DFT results

Task: estimate the PBEsol result for Cs$_2$Hg$_6$S$_7$ (P4$_2$nm).
Answer: lattice constant a 13.960 Å and lattice constant c 4.157 Å
Measurements on Cs2Hg6S7 (P42nm) find a = 14.063, c = 4.189 Å (tetragonal, 215 K).

Q: What does HSE06 with spin-orbit coupling give for Pb$_4$Ga$_4$GeS$_{12}$ (P$\bar{4}$2$_1$c) (r2SCAN-optimized structure)?
A: The calculated least direct gap is 2.91 eV.
In experiments on Pb4Ga4GeS12 (P-421c), the band gap is 2.35 eV (optical spectrum).

Q: What does vdW-DF2 give for orthorhombic Y-123?
A: The net magnetic moment is 0.00 μB/atom.

Task: estimate the r2SCAN result for rock-salt SnTe (Fm-3m).
Answer: volume 32.3 Å³/atom
Experiment gives it a volume of 31.55 Å³/atom (diffraction).

Q: What does BEEF-vdW give for Ni$_2$VGa (Fm$\bar{3}$m)?
A: The formation energy is -0.27 eV/atom.

Task: estimate the PBE+D3 result for wurtzite CdSe (P63mc) (remark: the highest of several in any direction).
Answer: LO phonon at Γ 200 cm⁻¹
Experimentally, CdSe (P63mc) has a zone-centre LO phonon of 211 cm⁻¹ (wurtzite, single crystal, A1).

Task: estimate the vdW-DF3-opt2 result for cattierite (cobalt disulfide).
Answer: spin moment of Co 0.84 μB
Measurements on it find an ordered moment of 0.882 μB (pyrite type, single crystal, for Co, 20 K, unpolarised neutron diffraction).

Q: What does vdW-DF2 give for CeNi2Al3 (P6/mmm)?
A: The volume is 17.2 Å³/atom.

Task: estimate the PBEsol result for γ-cuprous bromide (F$\bar{4}$3m).
Answer: formation energy -0.21 eV/atom
In the lab, CuBr (F-43m) shows a formation enthalpy of -104.6 kJ/mol (298 K).

Q: What does r2SCAN+D3 give for AlB2-type TaB2 (P6/mmm)?
A: The formation energy is -0.71 eV/atom.
Experimentally, it has a formation enthalpy of -209.2 kJ/mol (298 K).

Q: What does PBE give for AlSb (F-43m)?
A: The static dielectric constant is 13.4.
In the lab, AlSb (F-43m) shows a static permittivity of 11 (300 K).

Q: What does SCAN give for CaV2O6 (C2/m)?
A: The lattice constant a is 9.993 Å, the lattice constant b is 3.631 Å, the lattice constant c is 7.110 Å and the cell angle β is 103.84 degrees.
Measurements on CaV2O6 (C2/m) find a = 10.063, b = 3.674, c = 7.04 Å (powder, synchrotron X-ray diffraction, on the paper's own axes).

Q: What does revPBE give for CeRhIn$_5$ (P4/mmm)?
A: The formation energy is -0.43 eV/atom.

Task: estimate the r2SCAN result for Ta$_4$AlC$_3$ MAX phase.
Answer: bulk modulus 250 GPa
As measured, Ta4AlC3 (P63/mmc) has a bulk modulus of 261 GPa (powder, anvil cell compression).

Q: What does HISS give for Cu$_2$MgSiS$_4$ (Pmn2$_1$) (r2SCAN-optimized structure)?
A: The calculated band gap is 3.68 eV.
Measurements on Cu2MgSiS4 (Pmn21) find a band gap of 3.2 eV (orthorhombic).

Q: What does HSE06+D3 give for AgAsSe$_2$ (R$\bar{3}$m)?
A: The calculated least direct gap is 1.23 eV.
In the lab, AgAsSe2 (rocksalt (B1), Fm-3m) shows a band gap of 0.9 eV.